[DFT-PBEsol] rock-salt RbF (Fm-3m): unit cell dimension a = 5.609 Å, density = 3.932 g/cm³, average nearest-neighbour interatomic distance = 2.804 Å, average distance from F to its 6 nearest neighbors = 2.804 Å; vs expt.: a = 5.652 Å (fcc, 298 K), density 3.844 g/cm³ (NaCl structure, 298 K, X-ray density, X-ray diffraction)
[DFT-r2SCAN] Ni2LiSi (Fm-3m): unit cell dimension a = 5.493 Å, density = 6.109 g/cm³, average nearest-neighbour interatomic distance = 2.378 Å
[DFT-PBEsol] hexagonal GaInO3 (P63/mmc), +0.8% uniaxial strain along [0001]: unit cell dimension a = 3.321 Å, unit-cell edge length c = 12.16 Å, density = 6.651 g/cm³, average nearest-neighbour interatomic distance = 1.995 Å, shortest Ga nearest-neighbour distance = 1.917 Å, longest center-to-vertex distance in the Ga coordination polyhedron = 1.974 Å; vs expt.: unstrained GaInO3 (P63/mmc): a = 3.31, c = 12.039 Å (database record of J. Inorg. Nucl. Chem. 30)
[DFT-r2SCAN] VNbC (P3m1): unit cell dimension a = 3.017 Å, unit-cell edge length c = 4.755 Å, density = 6.904 g/cm³, average nearest-neighbour interatomic distance = 2.090 Å
[DFT-PBEsol] LuCo3B2 (P6/mmm): unit cell dimension a = 4.890 Å, unit-cell edge length c = 2.980 Å, density = 10.05 g/cm³, average nearest-neighbour interatomic distance = 2.181 Å, average distance from Lu to its 20 nearest neighbors = 2.863 Å; vs expt.: a = 4.959, c = 3.035 Å (diffraction)
[DFT-PBEsol] GeSiC2 (P-4m2), +0.5% uniaxial strain along [001]: unit cell dimension a = 3.151 Å, unit-cell edge length c = 4.475 Å, density = 4.662 g/cm³, average nearest-neighbour interatomic distance = 1.916 Å, shortest C nearest-neighbour distance = 1.898 Å, longest center-to-vertex distance in the C coordination polyhedron = 1.968 Å
[DFT-PBEsol] dilithium oxide (Li2O) (Fm-3m), at 3 GPa: unit cell dimension a = 4.535 Å, density = 2.128 g/cm³, average nearest-neighbour interatomic distance = 1.964 Å, shortest Li nearest-neighbour distance = 1.964 Å, longest center-to-vertex distance in the Li coordination polyhedron = 1.964 Å, relative volume change = -3.275 %; vs expt.: Li2O (Fm-3m) at ambient pressure: a = 4.614 Å (diffraction), density 2013 kg/m³ (298 K)
[DFT-PBEsol] xenotime-type lutetium(III) phosphate: unit cell dimension a = 6.795 Å, unit-cell edge length c = 5.952 Å, density = 6.524 g/cm³, average nearest-neighbour interatomic distance = 1.665 Å, average distance from Lu to its 8 nearest neighbors = 2.295 Å; vs expt.: a = 6.79, c = 5.956 Å (298 K, diffraction), density 6.5 g/cm³ (single crystal, Ce-activated)